TaAl₂Si (I4/mmm, no. 139) was studied in r²SCAN, where its magnetic moment equals 0.00 μ_B/atom. Within r²SCAN, Lu₃Zr₃Ni₂ (Amm2, no. 38) is found to have a magnetic moment of 0.18 μ_B/atom. WSi₂P₄ (R3m, no. 160) was studied in r²SCAN, where its magnetic moment equals 0.00 μ_B/atom. NdYN₂ (Pna2₁, no. 33) was studied in r²SCAN (remark: 4f moments left out), where its magnetic moment equals 0.00 μ_B/atom. Y₄Hf₅N₁₀ (C2/m, no. 12) was studied in r²SCAN, where its magnetic moment equals 0.00 μ_B/atom. Within HSE, YbCl₂ (ytterbium(II) chloride) (P4₂/mnm, no. 136) is found to have a magnetic moment of 0.00 μ_B/atom. Tl₂Ru₂O₇ pyrochlore was studied in r²SCAN (remark: the magnetic order is undecided), where its magnetic moment equals 0.00 μ_B/atom. Within HSE, Zn2TiO4 (I-42d) is found to have a magnetic moment of 0.00 μ_B/atom. Within r²SCAN+rVV10, TlSi3P2 (C2/m) is found to have a magnetic moment of 0.00 μ_B/atom. Hf2Zr4Pb2SnC4 (P-6m2) was studied in r²SCAN, where its magnetic moment equals 0.00 μ_B/atom. Within r²SCAN, USbSe (P4/nmm, no. 129) (remark: the magnetic order is undecided) is found to have a magnetic moment of 0.94 μ_B/atom. When it is measured, the saturation moment per atom is 0.56 μB (5 K, spontaneous moment from easy-axis magnetisation). Within r²SCAN+rVV10, Cd3TeSe2 (P3m1) is found to have a magnetic moment of 0.00 μ_B/atom. Within r²SCAN+rVV10, Li2AgI3 (Cmc21) is found to have a magnetic moment of 0.00 μ_B/atom. Within r²SCAN, Zr8OsW15O64 (R3) (remark: the magnetic order is undecided) is found to have a magnetic moment of 0.02 μ_B/atom. Within r²SCANh, BeGeN2 (Pna21) is found to have a magnetic moment of 0.00 μ_B/atom. Ba₂SrSc₂WO₉ (P3̄m1, no. 164) was studied in HSE, where its magnetic moment equals 0.00 μ_B/atom.